DFT results

compound; space group; system; lab value; theory; remark; result
V2C; Fd-3m; -; VC0.5 (alloy, orthorhombic, Pbcn): band gap = 0 eV (a metal, no gap); DFT-PBE; -; computed band gap 0.00 eV
ZnSiS3; Cc; +3% uniaxial strain along [001], other dimensions held; -; SevenNet-l3i5 (machine-learned potential); -; "energy relative to the unstrained structure 4.831 meV atom⁻¹; uniaxial stress (+ tensile, − compressive) 2.328 GPa"
Zr2PbBaO6; Pmm2; biaxially strained by +3% in the (100) plane; -; DFT (r2SCAN); doubtful; CBM effective mass 0.74 m₀
NaTiSi2O6; C2/c; +1.5% uniaxial strain along [100]; unstrained NaTiSi2O6 (C2/c): volume = 10.93 Å³/atom (200 K, diffraction); MACE-MPA-0 (machine-learned potential); -; mean atomic volume 11.4 A^3/atom